Calculated properties

## ordered Si₀.₅Sn₀.₅ (space group #156), (11-20) slab, 6.4 Å film, hydrogen-capped
PBEsol results
VBM depth below vacuum: 4.71 eV

## Si₃N₄, (0001) thin film, about 7 Å thick, with P for the outermost N
PBE results
VBM depth below vacuum: 5.94 eV

## ordered In₀.₅Al₀.₅Sb (space group #160), (11-20) slab, 9.1 Å film
HSE06@PBE results
VBM depth below vacuum: 5.00 eV

## cubic GaSb, (110) slab, 17.6 Å film
PBE results
VBM depth below vacuum: 4.46 eV
lab value: ionisation energy 4.91 eV ((110) face)

## orthorhombic GeS, free-standing 2D crystal, 1 layer
rev-vdW-DF2 results
VBM depth below vacuum: 5.22 eV
lab value: GeS (orthorhombic layered, Pnma): ionisation energy 5.74 eV (XPS)

## AlN, (001) film, about 10 Å thick, with In for the outermost Al
revPBE results
VBM depth below vacuum: 1.88 eV

## zinc-blende SnC (space group F-43m), (110) surface, 9.0 Å film, hydrogen-capped
r2SCAN results
VBM depth below vacuum: 4.65 eV

## Al₆Te₂SSe₃, As_{Se} (site 2 of 2) in a sheet, 1 in 9
PBE results
remark: doubtful
VBM depth below vacuum: 5.28 eV

## ordered Ge₀.₅Sn₀.₅O₂ (space group #65), (010) slab, 6.6 Å film
TPSS results
VBM depth below vacuum: 7.71 eV

## GeC, neutral V_{C} in a sheet, 32-atom cell
PBE results
remark: doubtful
VBM depth below vacuum: 4.37 eV

## SrCl₂ (space group #58), (010) slab, 6.6 Å film
r2SCAN+D3(BJ) results
VBM depth below vacuum: 7.88 eV

## InTaS₂Se₂ (space group #6), free-standing 2D crystal, 3 layers
HSE06 results
remark: doubtful
VBM depth below vacuum: 6.02 eV

## BaTeO₃ (space group #11), (001) slab, 13.5 Å film
PBEsol results
VBM depth below vacuum: 5.14 eV

## Cu₂O (space group #224), (111) slab, 7.4 Å film
PBEsol+D3 results
VBM depth below vacuum: 5.02 eV
lab value: ionisation energy 5.78 eV ((111) face, 90 K, 6 eV laser photoemission)

## alpha-quartz SiO₂, (0001) slab, 10.9 Å film
PBEsol results
VBM depth below vacuum: 8.35 eV
lab value: SiO2 (amorphous): ionisation energy 9.4 eV

## ordered GaTe₀.₅Se₀.₅ (space group #160), free-standing 2D crystal, 3 layers
PBE0@PBE results
remark: doubtful
VBM depth below vacuum: 5.04 eV

## c-BN, (110) slab, 3.8 Å film
PBEsol results
VBM depth below vacuum: 6.27 eV

## ZnO (space group #216), (110) slab, 8.0 Å film
TPSS results
VBM depth below vacuum: 5.80 eV
lab value: ZnO (P63mc): ionisation energy 7.47 eV

## ordered Al₀.₂₅Ga₀.₇₅As (space group #8), (010) slab, 9.9 Å film
HSE06@PBE results
VBM depth below vacuum: 5.56 eV

## SnSi₅ (space group #44), (010) slab, 17.8 Å film, hydrogen-capped
HSE06@PBE results
VBM depth below vacuum: 4.60 eV

## ordered Zr₀.₅Ti₀.₅PCl (space group #6), free-standing 2D crystal, 3 layers
r2SCAN+D3(BJ) results
remark: doubtful
VBM depth below vacuum: 6.70 eV

## rock-salt SrTe (space group #225), (110) slab, 7.0 Å film
HSE06@PBE results
VBM depth below vacuum: 4.22 eV

## HfSi₂C₃ (space group #36), (110) slab, 9.9 Å film
r2SCAN results
VBM depth below vacuum: 3.73 eV

## In₃AsSb₂ (space group #156), (11-20) slab, 6.8 Å film
revPBE results
VBM depth below vacuum: 4.48 eV